First-principles data

LaRuCo2 [R3m] was studied in PBEsol, where its cell volume per atom equals 18.2 Å³/atom.
Within SevenNet-l3i5 (machine-learned potential), monoclinic copper thallium indium telluride Cu4Tl3InTe8 [C2] is found to have a cell volume per atom of 32.0 Å³/atom.
monoclinic gallium vanadium oxide Ga2V2O7 [C2/m] was studied in PBEsol, where its cell volume per atom equals 11.5 Å³/atom.
Within LDA, Zr6RuTeSe [P-6] is found to have a cell volume per atom of 19.9 Å³/atom.
monoclinic potassium actinium bismuth telluride K2AcBiTe4 [P2/m] was studied in PBEsol, where its cell volume per atom equals 38.2 Å³/atom.
hexagonal Nb-Ni compound NbNi3 [P6_3/mmc] was studied in HSE06, where its cell volume per atom equals 11.9 Å³/atom. Experiment gives NbNi3 (Pmmn) a volume of 12.44 Å³/atom (diffraction).
Within HISS, Ca4Mg2CoRh3 [C2] (remark: doubtful) is found to have a cell volume per atom of 22.1 Å³/atom.
chalcopyrite ZnSiP2 [I-42d] was studied in LDA, where its cell volume per atom equals 18.3 Å³/atom.
CuInSnSe4 [Imma] was studied in PET-OMAD-S (machine-learned potential), where its cell volume per atom equals 23.7 Å³/atom.
Within PBEsol, tetragonal Cs2CuAuCl2Br4 [I4/mmm] is found to have a cell volume per atom of 30.1 Å³/atom.
tetragonal Mn-Cu-Ga compound MnCu2Ga3 [P4/mmm] was studied in MACE-MPA-0 (machine-learned potential), where its cell volume per atom equals 13.8 Å³/atom.
tetragonal Mg-Pt-In compound MgPtIn [I4mm] was studied in r2SCAN, where its cell volume per atom equals 17.9 Å³/atom.
Within rVV10, monoclinic La2HFCl4 [C2/m] is found to have a cell volume per atom of 23.4 Å³/atom.
monoclinic ordered Sc2S0.5Te2.5 [C2/m] was studied in PBEsol, where its cell volume per atom equals 26.3 Å³/atom.
Within r2SCAN, InGaP2 [R-3m] is found to have a cell volume per atom of 23.1 Å³/atom.
Be2SiGePSbAs2 [P1] was studied in PBEsol, where its cell volume per atom equals 19.8 Å³/atom.